Calculated properties

ordered Ga$_{0.75}$Al$_{0.25}$N (P-43m), uniaxial strain ε = -1% along [111] by HSE06@PBE => theoretical smallest direct gap 3.650 eV; vs lab value: Ga0.75Al0.25N (alloy, P63mc): band gap 3.95 eV (film, 106 nm, 300 K, spectroscopic ellipsometry)
InAl3Sb4 (Amm2), +1% uniaxial strain along [001] by PET-OMAD-S (machine-learned potential) => atomic volume 30.5 Å3/atom
Ge5Si7 (Cm) by RPBE => theoretical smallest direct gap 0.516 eV
ordered Ge$_{0.25}$Si$_{0.75}$ (P2/m), biaxial ε$_∥$ = -1.6%, (100) plane by DFT-PBEsol (remark: without LO-TO splitting) => highest phonon wavenumber at q = 0 (without LO–TO splitting) 508 cm^-1; vs lab value: Ge0.25Si0.75 (diamond-type random alloy, Fd-3m): highest zone-centre phonon 502 cm⁻¹ (film, 300 K, Raman scattering)
BaSnO$_2$Te (P4/mmm) by DFT-PBE => atomic volume 22.9 Å3/atom
Ca$_3$O$_2$Se (I4/mmm) by vdW-DF-cx => E$_f$ -2.61 eV atom⁻¹
WSSe, 2D sheet, with the lattice vectors of TiSSe by DFT-PBEsol (remark: doubtful) => ionisation energy 5.62 eV
SrHfSb$_2$Se$_2$ (P4mm) by DFT-PBE => lowest Γ-point phonon frequency excluding acoustic modes (imaginary reported as negative) -59.25 cm^-1
KGaSiO$_4$ (P6$_3$) by WC (remark: doubtful: it includes the strain energy of another functional's geometry) => E$_f$ -2.37 eV atom⁻¹
HfSSe, 2D sheet, uniaxial ε = -0.8% along the shortest lattice translation by DFT (LDA) => transverse in-plane strain ε$_{trans}$ 0.160 %
distorted antiperovskite Ca$_3$NAs, biaxial ε$_∥$ = +1%, (010) plane by PBE0@PBE => theoretical electronic band gap 2.59 eV
TiTaO$_4$ (Cmmm) by PBE+rVV10L => magnetization M 0.11 μB/atom